Simulation summary

At the HSEsol level, zinc-blende GaN (F-43m) shows an a-axis lattice constant of 4.465 Å. In the lab, it shows a = 4.52 Å (3C, 298 K). At the r²SCAN+D4 level, cubic BaF2 (Fm-3m) shows an a-axis lattice constant of 6.183 Å. Experiment gives it a = 6.19 Å. At the vdW-DF3-opt2 level, CdSb-type AsZn shows an a-axis lattice constant of 5.716 Å, a lattice parameter b of 7.261 Å and a unit-cell edge length c of 7.565 Å. In the lab, it shows a = 5.679, b = 7.277, c = 7.559 Å (powder, X-ray diffraction, on the paper's own axes). At the PBE+D3 level, CdFe2O4 spinel ferrite shows an a-axis lattice constant of 8.729 Å. As measured, CdFe2O4 (Fd-3m) has a = 8.69 Å (cF56). At the BEEF-vdW level, H3KO6Se2 (Pbcn) shows an a-axis lattice constant of 16.594 Å, a lattice parameter b of 6.585 Å and a unit-cell edge length c of 6.640 Å. At the vdW-DF-cx level, Hg2Pt (P4/mmm) shows an a-axis lattice constant of 4.733 Å and a unit-cell edge length c of 2.944 Å. Experimentally, it has a = 4.68, c = 2.91 Å. At the rev-vdW-DF2 level, tetragonal AgInSe2 shows an a-axis lattice constant of 6.156 Å and a unit-cell edge length c of 11.936 Å. In experiments on it, a = 6.09 Å (298 K). At the PBE+U level, ClFeO (Pmmn) shows an a-axis lattice constant of 3.353 Å, a lattice parameter b of 3.825 Å and a unit-cell edge length c of 8.970 Å. As measured, it has a = 3.302, b = 3.78, c = 7.917 Å (diffraction, on the paper's own axes). At the vdW-DF2 level, A15 AlMo3 (Pm-3n) shows an a-axis lattice constant of 5.058 Å. Measurements on it find a = 4.95 Å (A15). At the BLYP level, AlC3Ta4 MAX phase shows an a-axis lattice constant of 3.139 Å and a unit-cell edge length c of 24.869 Å. Experimentally, it has a = 3.112, c = 24.111 Å (293 K, diffraction). At the LDA level, 3R-ZrCl2 (R3m) shows an a-axis lattice constant of 3.335 Å and a unit-cell edge length c of 18.876 Å. When ZrCl2 (R3m) is measured, a = 3.382, c = 19.378 Å (3-layer polytype, single crystal, single-crystal X-ray diffraction). At the r²SCAN0 level, Na2Be4(B2O5)(BO3)2 (P1) shows an a-axis lattice constant of 8.782 Å, a lattice parameter b of 12.677 Å, a unit-cell edge length c of 15.138 Å, an interaxial angle alpha of 90.00 deg, an angle between the a and c axes of 89.98 deg and an interaxial angle gamma of 69.65 deg. At the rVV10 level, Cr2O12S3 (R-3) shows an a-axis lattice constant of 8.161 Å and a unit-cell edge length c of 22.225 Å. As measured, Cr2O12S3 (R-3) has a = 8.132, c = 21.943 Å (hexagonal). At the r²SCAN+D4 level, Ba3V2O8 (R-3m) shows an a-axis lattice constant of 5.772 Å and a unit-cell edge length c of 21.295 Å. As measured, it has a = 5.762, c = 21.29 Å (Sr3(PO4)2 type, single crystal, X-ray diffraction). According to RPBE, B4U (P4/mbm) has an a-axis lattice constant of 7.076 Å and a unit-cell edge length c of 3.983 Å. When B4U (P4/mbm) is measured, a = 7.075, c = 3.979 Å (B4U type, X-ray diffraction). At the HSEsol level, filled skutterudite Fe4P12Pr shows an a-axis lattice constant of 7.693 Å. Experiment gives Fe4P12Pr (Im-3) a = 7.813 Å (diffraction). According to r²SCAN+D4, L10 MnPt has an a-axis lattice constant of 2.825 Å and a unit-cell edge length c of 3.651 Å. Experiment gives it a = 2.83, c = 3.665 Å (L1_0, primitive tetragonal cell). According to PBE, AsCr (Pnma) has an a-axis lattice constant of 5.542 Å, a lattice parameter b of 3.638 Å and a unit-cell edge length c of 6.145 Å. When it is measured, a = 5.741, b = 3.486, c = 6.222 Å (diffraction, on the paper's own axes). According to vdW-DF2, cubic O3SrTi has an a-axis lattice constant of 3.992 Å. In the lab, O3SrTi (Pm-3m) shows a = 3.905 Å. At the r²SCAN0 level, gamma-AlTi shows an a-axis lattice constant of 2.817 Å and a unit-cell edge length c of 4.107 Å. Measurements on AlTi (tetragonal P4/mmm) find a = 2.826, c = 4.074 Å (phase in multiphase Dy-doped Ti-Al alloy, XRD Rietveld refinement). At the BLYP level, Cu3N (Pm-3m) shows an a-axis lattice constant of 3.892 Å. Experimentally, Cu3N (Pm-3m) has a = 3.81 Å (D0_9). At the OFR2 level, Lu5Sn3 (P63/mcm) shows an a-axis lattice constant of 8.655 Å and a unit-cell edge length c of 6.308 Å. At the PBE level, Y5Pb3 (P63/mcm) shows an a-axis lattice constant of 9.069 Å and a unit-cell edge length c of 6.662 Å. At the LDA level, 1T-CrTe2 shows an a-axis lattice constant of 3.704 Å and a unit-cell edge length c of 5.901 Å. In experiments on it, a = 3.796, c = 6.026 Å (1.6 K, neutron powder diffraction).